| compound | space group | case | functional | remark | result | measured |
|---|---|---|---|---|---|---|
| ordered AlP0.6As0.2Sb0.2 | R3m, no. 160 | - | r2SCAN | - | density 3.120 g/cm³; mean distance to the nearest neighbour 2.411 Å; lattice constant a 3.992 Å; lattice constant c 49.10 Å; mean distance from the Al site to its 4 nearest neighbours 2.451 Å | - |
| YTlGe | Cmcm | - | PBE | - | density 8.289 g/cm³; mean distance to the nearest neighbour 3.019 Å; lattice constant a 4.669 Å; lattice constant b 10.34 Å; lattice constant c 6.074 Å; mean distance from the Tl site to its 10 nearest neighbours 3.193 Å | - |
| In3P2As | P3m1 | - | PBEsol | - | density 5.063 g/cm³; mean distance to the nearest neighbour 2.560 Å; lattice constant a 4.206 Å; lattice constant c 10.31 Å; mean distance from the In site to its 4 nearest neighbours 2.576 Å | - |
| Co6FeMn | P4/mmm, no. 123 | - | PBE | doubtful | density 8.672 g/cm³; lattice constant c 7.089 Å | - |
| InYCa2Te5 | P21, no. 4 | - | PBE | - | density 5.175 g/cm³; mean distance to the nearest neighbour 2.984 Å; lattice constant a 4.378 Å; lattice constant b 13.82 Å; lattice constant c 10.02 Å; β of the conventional cell 102.5 ° | - |
| Y2O3 | P6/mmm | started as P-62m | PBE | - | density 4.004 g/cm³; mean distance to the nearest neighbour 2.298 Å; lattice constant a 5.952 Å; lattice constant c 3.053 Å; shortest distance from Y to another atom 2.298 Å | Y2O3 (cubic, Ia-3): density = 5 g/cm³ |
| B3Al5N8 | Pm, no. 6 | - | PBEsol | - | density 3.341 g/cm³; mean distance to the nearest neighbour 1.688 Å; lattice constant a 5.087 Å; lattice constant b 2.907 Å; lattice constant c 9.392 Å; β of the conventional cell 90.20 ° | - |
| InN | F-43m, no. 216 | - | PBE | - | density 6.681 g/cm³; mean distance to the nearest neighbour 2.183 Å; lattice constant a 5.041 Å; mean distance from the In site to its 4 nearest neighbours 2.183 Å | density = 6.97 g/cm³ (cubic, X-ray), a = 4.98 Å (3C, 298 K) |
| CuCaP | P63/mmc, no. 194 | - | LDA | - | density 4.306 g/cm³; mean distance to the nearest neighbour 2.514 Å; lattice constant a 3.948 Å; lattice constant c 7.690 Å; mean distance from the Ca site to its 12 nearest neighbours 2.982 Å | a = 4.055 Å (X-ray diffraction) |
| matlockite-type BaHCl | - | - | PBE | - | density 4.048 g/cm³; mean distance to the nearest neighbour 2.871 Å; lattice constant a 4.425 Å; lattice constant c 7.283 Å; mean distance from the Ba site to its 4 nearest neighbours 2.675 Å | density = 4.08 g/cm³ (PbClF type, 298 K), a = 4.408, c = 7.202 Å (PbFCl type) |
| wurtzite ZnS | - | - | r2SCAN | - | density 4.134 g/cm³; mean distance to the nearest neighbour 2.333 Å; lattice constant a 3.806 Å; lattice constant c 6.239 Å; mean distance from the Zn site to its 4 nearest neighbours 2.334 Å | density = 4.09 g/cm³ (wurtzite 2H, X-ray density), a = 3.814, c = 6.258 Å (wurtzite, metastable phase, stable above 1020 C) |
| AuSbF2Br2 | P4mm, no. 99 | - | PBE+D3(BJ) | - | density 6.669 g/cm³; mean distance to the nearest neighbour 2.512 Å; lattice constant a 3.809 Å; lattice constant c 8.864 Å; mean distance from the Au site to its 5 nearest neighbours 2.794 Å | - |